HfNbCN in P4/mmm, #123 was studied in SCAN, where its D(E) averaged from about 0.2 eV below to about 0.2 eV above E_F equals 0.344 states/eV per atom and its Fermi velocity averaged over the Fermi surface equals 8.197 10⁵ m/s. Ru2Co4NiPt in P2/m, #10 was studied in DFT-LDA, where its net spin moment equals 0.76 μB/atom. Within r2SCAN meta-GGA, NbWTi2O8 in Cm is found to have a mass per unit volume of 5.586 g/cm^3, a nearest-neighbor distance averaged over all atoms of 1.868 angstrom, a unit cell dimension a of 12.81 angstrom, a length of lattice vector b of 3.804 angstrom, a length of lattice vector c of 6.579 angstrom and a lattice parameter β (conventional cell) of 111.9 deg. BiLaO3 in R3c, #161 was studied in LAK (remark: doubtful: it includes the strain energy of another functional's geometry), where its E_form equals -2.57 eV atom⁻¹. Within DFT (PBEsol), cubic CsPbCl3 is found to have an orientationally averaged effective hole mass (harmonic average) of 0.178 m_e. chalcopyrite AgAlSe2 (-3% biaxial strain in the (100) plane) was studied in PET-OMAD-S+D3(BJ) (machine-learned potential), where its cell volume per atom equals 22.9 Å3/atom. Experiment gives unstrained AgAlSe2 (I-42d) a volume of 23.83 Å³/atom (diffraction). InAl3N4 in P3m1 was studied in PET-OMat-S (machine-learned potential), where its lowest Γ-point phonon frequency excluding acoustic modes (imaginary reported as negative) equals 98.86 1/cm. Within DFT-LDA, CdNiCl4 in C2/m is found to have a bulk modulus of 36 GPa. Within DFT-LDA, Pd2InBi in Pmn21 is found to have a calculated VBM–CBM gap of 0.00 eV. Within DFT (PBEsol), ordered Hf0.5Zr0.5NbO4 in Pmm2, #25 (+0.5% biaxial strain in the (001) plane) is found to have a unit cell dimension a of 3.570 angstrom, a length of lattice vector b of 7.118 angstrom, a length of lattice vector c of 5.047 angstrom, a mass per unit volume of 7.554 g/cm^3, a nearest-neighbor distance averaged over all atoms of 2.052 angstrom and a minimum first-shell coordination distance d_min of Nb of 2.023 angstrom. CdSiMoO6 in P312, #149 was studied in PET-OMat-S+D3(BJ) (machine-learned potential), where its bulk modulus equals 136 GPa. Within PET-OMat-S (machine-learned potential), ordered AlP0.5As0.5 in R3m, #160 is found to have a polycrystalline shear modulus in the Voigt-Reuss-Hill approximation of 42.71 GPa, an E_Hill of 107.4 GPa, a C11 of 138.2 GPa, a C12 of 45.53 GPa, a C13 of 36.98 GPa and a C33 of 147.8 GPa. Within AM05, ZrMo3Fe3Ge6 in Cmm2, #35 (remark: not the ground state; doubtful: it includes the strain energy of another functional's geometry) is found to have an E_form of -0.25 eV atom⁻¹. ordered KBeAs0.5P0.5 in P-6m2, #187 was studied in PET-OMAD-S (machine-learned potential), where its E_form equals -0.41 eV atom⁻¹. InGa2P3 in P3m1, #156 was studied in PET-OMAD-S+D3(BJ) (machine-learned potential), where its lowest Γ-point phonon frequency excluding acoustic modes (imaginary reported as negative) equals 48.48 1/cm. cubic perovskite CaHfO3 in Pm-3m, #221 (at 1.5 GPa) was studied in PET-MAD-S 1.6 (machine-learned potential), where its cell volume per atom equals 13.4 Å3/atom.